Calculated properties

Te2Se (P63mc) by DFT-r2SCAN => magnetic moment per atom 0.00 μB per atom
CdBeSe₂ (Pna2₁) by r²SCANh => formation enthalpy -0.86 eV per atom
orthorhombic BaSiO₃, temperature: 150 by DFT-r2SCAN => phonon thermal conductivity along the c axis at 150 K from r2SCAN Boltzmann transport calculations 1.10 W m⁻¹ K⁻¹
monoclinic Dy₂O₃ (C2/m) by r²SCAN+rVV10 => atomic volume 13.6 Å³/atom; vs observed: Dy2O3 (Ia-3): volume = 15.01 Å³/atom (diffraction)
W₃O₈ (Pbam) by r²SCAN+U => magnetic moment per atom 0.00 μB per atom
LaCu₂Sb₂ (P4/nmm) by r²SCAN+rVV10 => D_calc 7.82 g/cm3, ΔE vs. competing phases 92 meV per atom, crystal binding energy relative to isolated atoms 4.20 eV per atom, density of states at the Fermi level 0.27 per eV per atom
In₁₁S₁₆ (P-4m2) by r²SCAN+rVV10 => atomic volume 23.6 Å³/atom
Li5Ni3N3 (P-62m) by phonons alone in r²SCAN, at 300 K => r2SCAN electron mean free path at 300 K, including any spin-orbit correction 42.3 nm, phonon contribution to the electrical resistivity at 300 K 2.77 μΩ cm
PrAg2In (Fm-3m), (110) surface by DFT-r2SCAN => E_surf 1.06 J/m^2
Cd₄ZnTe₅ (I-4), temperature: 900, bands: hse06, carriers: electrons, doping: 19 by phonons at Γ and the response to a field (r²SCAN+rVV10) => DC dielectric constant specified in the AMSET settings 10.5, effective polar phonon energy 21 meV
Rb2AuCd (R3m) by vdW-DF3-opt2 => magnetic moment per atom 0.00 μB per atom
NdZnAsO (P4/nmm) by DFT-HSE06 => lattice thermal conductivity along the a axis at 300 K from the Boltzmann transport equation with HSE06 7.89 W m⁻¹ K⁻¹, b-axis lattice thermal conductivity at 300 K (HSE06, phonon BTE) 7.89 W m⁻¹ K⁻¹, κ_L along c at 300 K (HSE06, phonon BTE) 2.86 W m⁻¹ K⁻¹, Λ at κ_cum/κ_L = 0.5 (HSE06 phonon BTE, 300 K) 19.2 nm, κ_L,avg (300 K, isotopically pure, BTE, HSE06) 6.30 W m⁻¹ K⁻¹, 4-phonon scattering normalised by total scattering for heat-transporting modes at 300 K (phonon Boltzmann equation, HSE06 hybrid DFT) 7.9 %
cubic BaMoO₃, wavelength: 633, thickness: 10 by PBEsol, from the optical spectrum => plasma frequency of the Drude term 5.51 eV
CuScSe₂ (C2/m) by DFT-r2SCAN => atomic volume 20.8 Å³/atom
Pd₄SnSb₃ (Imm2), pair: Sb Sn by a learned potential => ML-potential energy change for the most favourable interchange of two atoms (ML-relaxed cells, not DFT-relaxed) 0.03 eV, machine-learned potential energy difference, lowest competing ordering minus the given structure, in cells relaxed by that potential and not by DFT (smallest cells, or any size if clearly below that structure) 2 meV per atom
AgZnInTe₃ (Cm), temperature: 300, mass of: Te, mass: 79.0 by Boltzmann equation in r²SCAN, with Te's mass set to 79 => average lattice thermal conductivity at 300 K (BTE, r2SCAN) with the atomic mass of one element changed 2.62 W m⁻¹ K⁻¹, lattice thermal conductivity along the most conductive direction at 300 K (BTE, r2SCAN, atomic mass of one element changed) 2.97 W m⁻¹ K⁻¹, minimum over directions of the lattice thermal conductivity κ_l at 300 K from r2SCAN Boltzmann transport with mass substitution on one element 2.33 W m⁻¹ K⁻¹, lattice thermal conductivity anisotropy κ_max/κ_min at 300 K with one element's mass changed (BTE, r2SCAN) 1.28, κ_lat (avg., isotopically pure, 300 K, r2SCAN-BTE, mass of one element modified) 2.63 W m⁻¹ K⁻¹, mean phonon Γ/ω at 300 K (r2SCAN BTE, atomic mass of one species altered) 3.45 %